DFT results

When TiNbAl2 [Pmmm] is calculated with GGA-PBEsol, the density of states within about 0.2 eV of the Fermi level is 0.661 states/eV per atom and the mean Fermi velocity is 3.886 10⁵ m/s.
We ran HSE06@PBE on CsPbBr3 [I4/mcm] and found that its calculated band gap is 2.27 eV.
When Cu2Si [P63/mmc] (at a pressure of 6 GPa) is calculated with r2SCAN+rVV10, the density of states within about 0.2 eV of the Fermi level is 0.263 states/eV per atom.
We ran r2SCAN+D3(BJ) on ordered In0.5Ga0.25Al0.25As [Cm] and found that its calculated band gap is 0.71 eV.
We ran PET-OMat-S (machine-learned potential) on CrNi3 [R-3m] and found that its formation energy is 0.05 eV per atom.
We ran PET-OMat-S (machine-learned potential) on Pt5Ni3Ge2Si6 [Pm] (under uniaxial strain of +0.75% in the [100] direction) and found that its volume is 14.6 Å³ per atom.
When Cd2ZnS3 [I-4m2] (+3% biaxial strain in the (001) plane, other dimensions held) is calculated with PET-OMat-S (machine-learned potential), the energy relative to the unstrained cell is 15.37 meV/atom and the mean in-plane stress, positive in tension is 3.195 GPa.
When RbCdBr3 [Pm-3m] is calculated with DFT-LDA, the electron effective mass is 0.14 electron masses.
We ran GGA-PBE on Ni2CuAl2 [P3m1] (remark: doubtful: it includes the strain energy of another functional's geometry) and found that its formation energy is -0.36 eV per atom.
We ran GGA-PBEsol on Ag5FCl4 [I4/mmm] and found that its formation energy is -0.48 eV per atom.
When Cs2Sn2Cl3Br3 [Pmm2] (+1.2% biaxial strain in the (001) plane) is calculated with HSE, the calculated smallest direct gap is 1.474 eV. Measurements on unstrained CsSnCl1.5Br1.5 (alloy, Pm-3m) find a band gap of 2.26 eV (diffuse reflectance).
When CsScI4 [Cmmm] is calculated with r²SCAN (remark: doubtful), the electron effective mass is 1.40 electron masses.